Simulation summary

MgCN2 in R-3m; GGA-PBEsol; bulk modulus: 102 GPa
PbLa3Te4 in Pm-3m; PET-OMAD-S (machine-learned potential); bulk modulus: 63 GPa
Li2O in Fm-3m, at a pressure of 5 GPa; GGA-PBEsol; bulk modulus: 103 GPa [lab value: Li2O (Fm-3m) at ambient pressure: bulk modulus 82 GPa (300 K, from elastic constants by inelastic neutron scattering)]
CsCl-type CaHg in Pm-3m; GGA-PBEsol; bulk modulus: 43 GPa
WTa2N3 in P-6; r²SCAN; bulk modulus: 330 GPa
Al2CuCo in Fm-3m; r²SCAN; bulk modulus: 166 GPa
ordered Sr0.5Ca0.5O in P4/mmm; GGA-PBEsol; bulk modulus: 103 GPa
InAuLi2 in F-43m; LDA; bulk modulus: 71 GPa
wurtzite InN in P63mc, -1% uniaxial strain along [0001]; GGA-PBEsol; bulk modulus: 137 GPa [lab value: unstrained InN (wurtzite, P63mc): bulk modulus 125.5 GPa (X-ray diffraction)]
zinc-blende BP in F-43m, at 20 GPa; PET-OMAD-S (machine-learned potential); bulk modulus: 238 GPa [lab value: BP (F-43m) at ambient pressure: bulk modulus 173 GPa]
AlNiRhTi in P4mm; MACE-MPA-0 (machine-learned potential); bulk modulus: 180 GPa
elpasolite AgCs2SbCl6; GGA-PBEsol; bulk modulus: 31 GPa